Calculated properties

Compound & Space group & Functional & Result & experiment \\
\hline
RbGaH4 & I-4m2, tetragonal & r²SCAN & hole conductivity effective mass (directional harmonic mean) 0.959 m0 & - \\
Al4Ga3N5As2 & R3m, rhombohedral & PET-OMat-S (machine-learned potential) & G_VRH 41.80 GPa; E_Hill 102.1 GPa; C11 189.9 GPa; C12 58.20 GPa; C13 4.68 GPa; C33 91.59 GPa & - \\
ordered Sc0.75Ga0.25N & C2/m, monoclinic & GGA-PBEsol & avg. NN distance at the Ga site (6 neighbors) 2.191 Å & - \\
fluorite-type CuAl2 & Fm-3m, cubic & GGA-PBE & DOS within ~0.2 eV of EF 0.281 states/eV per atom; ⟨vF⟩ 11.44 10⁵ m/s; G_VRH 53.67 GPa; E_Hill 135.4 GPa; C11 153.4 GPa; C12 65.30 GPa & CuAl2 (I4/mcm): shear modulus 41.4 GPa (4.2 K, ultrasonic pulse-echo); CuAl2 (theta phase, I4/mcm): Young's modulus 109.9 GPa (4.2 K, pulse-echo-overlap ultrasound) \\